{"compound": "CaF2-type CoSi₂", "system": "(001) in-plane biaxial strain of +2%", "method": "DFT (PBEsol)", "DOS within ~0.2 eV of EF [states/eV per atom]": 0.349, "mean Fermi speed [10⁵ m/s]": 7.296, "strain energy [meV atom⁻¹]": 7.274, "average in-plane stress (tensile positive) [GPa]": 4.670}
{"compound": "B1 SiC", "method": "r2SCAN meta-GGA", "DOS within ~0.2 eV of EF [states/eV per atom]": 0.100, "G_VRH [GPa]": 246.2, "E_Hill [GPa]": 563.8, "energy relative to the R-3m phase [meV atom⁻¹]": 452.5, "ν_VRH": 0.145, "polycrystalline longitudinal sound velocity [km/s]": 12.06, "lab value": "SiC (6H, P63mc): shear modulus 194 GPa (ceramic, representative of fully dense polycrystal); SiC (phase not stated): longitudinal speed of sound 13.06 km/s (approximate); SiC (α (mainly 6H), P63mc): Poisson's ratio 0.16 (ceramic, hot-pressed, Al-based sintering aid, ultrasonic wave speeds); SiC (α, P63mc): Young's modulus 414 GPa (ceramic)"}
{"compound": "ordered Ga₀.₈Al₀.₂N", "space_group": "I-4m2", "system": "(100) in-plane biaxial strain of +0.75%", "method": "SevenNet-l3i5 (machine-learned potential)", "strain energy [meV atom⁻¹]": 1.501, "average in-plane stress (tensile positive) [GPa]": 2.771}
{"compound": "NaGaF₄", "space_group": "R-3m", "method": "DFT-LDA", "lowest zone-center optical phonon frequency (negative if imaginary) [1/cm]": 111.5}
{"compound": "TaW₂MoN₄", "space_group": "P3m1", "system": "+2.4% equibiaxial strain in (0001), other strain components zero", "method": "r2SCAN meta-GGA", "DOS within ~0.2 eV of EF [states/eV per atom]": 0.708}
{"compound": "2H delafossite AgAlO₂", "method": "DFT-LDA", "computed minimum direct band gap [eV]": 2.643}
{"compound": "Ti2C", "space_group": "R-3m", "method": "DFT (PBE)", "average volume per atom [Å3/atom]": 13}
{"compound": "SrSnO₃", "space_group": "Imma", "system": "(001) in-plane biaxial strain of -3%", "method": "DFT (PBEsol)", "lattice parameter a [Å]": 5.546, "lattice parameter b [Å]": 7.814, "unit cell dimension c [Å]": 5.893, "crystal density [g cm⁻³]": 6.615, "average nearest-neighbor distance [Å]": 2.122, "shortest Sr–neighbor distance in the first coordination shell [Å]": 2.466, "lab value": "unstrained SrSnO3 (perovskite, Pnma): density 6.434 g/cm³ (from unit-cell volume)"}
{"compound": "ordered In₀.₇₅Al₀.₂₅N", "space_group": "P3m1", "method": "DFT (PBEsol)", "lattice parameter a [Å]": 3.424, "unit cell dimension c [Å]": 11.19, "crystal density [g cm⁻³]": 6.249, "average nearest-neighbor distance [Å]": 2.050}
{"compound": "InGaAs2", "space_group": "Cm", "system": "Cm order with 39% unlike pairs", "method": "r2SCAN+rVV10", "remark": "doubtful: it includes the strain energy of another functional's geometry", "ΔE relative to the Cm ordered structure (56% unlike pairs) [meV atom⁻¹]": 4.181}
{"compound": "Fe", "space_group": "I4/mmm", "method": "DFT (PBE)", "average volume per atom [Å3/atom]": 11, "lab value": "Fe (Im-3m): volume 11.64 Å³/atom (10 K, diffraction)"}
{"compound": "LaNbO₄", "space_group": "P-4m2", "method": "DFT (PBE)", "formation energy per atom [eV atom⁻¹]": -2.8}
{"compound": "BaInBO₃F₂", "space_group": "P-62c", "method": "DFT (PBEsol)", "G_VRH [GPa]": 30.53, "E_Hill [GPa]": 79.74, "elastic constant C11 [GPa]": 133.0, "elastic constant C12 [GPa]": 83.00, "elastic constant C13 [GPa]": 32.73}
{"compound": "GaSn₃", "space_group": "Fm-3m", "system": "at p = 1.5 GPa", "method": "DFT (PBEsol)", "average volume per atom [Å3/atom]": 24}
{"compound": "CsCl-type AlRu", "method": "DFT (PBEsol)", "remark": "without LO-TO splitting", "highest Γ-point phonon frequency [1/cm]": 323}
{"compound": "Sc₂InN₃", "space_group": "C2/c", "method": "SevenNet-0 (machine-learned potential)", "average volume per atom [Å3/atom]": 12}
{"compound": "MnFePd2", "space_group": "P4/mmm", "method": "PET-OMat-S (machine-learned potential)", "remark": "not the ground state", "formation energy per atom [eV atom⁻¹]": -0.1}
{"compound": "Ta₃Si₃C₅", "space_group": "Cm", "method": "MS2", "DOS within ~0.4 eV of EF [states/eV per atom]": 0.178}
{"compound": "NbMoAl₄", "space_group": "F222", "method": "DFT-LDA", "remark": "doubtful: it includes the strain energy of another functional's geometry", "formation energy per atom [eV atom⁻¹]": -0.1}
{"compound": "Ag2CO3", "space_group": "P63/mmc", "method": "r2SCAN meta-GGA", "average volume per atom [Å3/atom]": 14, "lab value": "Ag2CO3 (P21/m): volume 12.57 Å³/atom (diffraction)"}
{"compound": "φ-AgIn2", "space_group": "I4/mcm", "method": "DFT (PBEsol)", "lattice parameter a [Å]": 6.809, "unit cell dimension c [Å]": 5.588, "crystal density [g cm⁻³]": 8.654, "average nearest-neighbor distance [Å]": 2.885, "shortest In–neighbor distance in the first coordination shell [Å]": 2.931, "longest In–X distance (X = first-shell neighbor) [Å]": 3.643, "lab value": "a = 6.883, c = 5.615 Å (CuAl2 type)"}
{"compound": "HfZr₂TiO₈", "space_group": "C222", "system": "+1.6% [001] uniaxial strain", "method": "r2SCAN meta-GGA", "average volume per atom [Å3/atom]": 14}
{"compound": "Pd₂AuIn", "space_group": "Fm-3m", "method": "SCAN", "computed energy band gap [eV]": 0.0}
{"compound": "WTiMo2S8", "space_group": "Pm", "method": "r2SCAN+rVV10", "remark": "doubtful: it includes the strain energy of another functional's geometry", "formation energy per atom [eV atom⁻¹]": -1.0}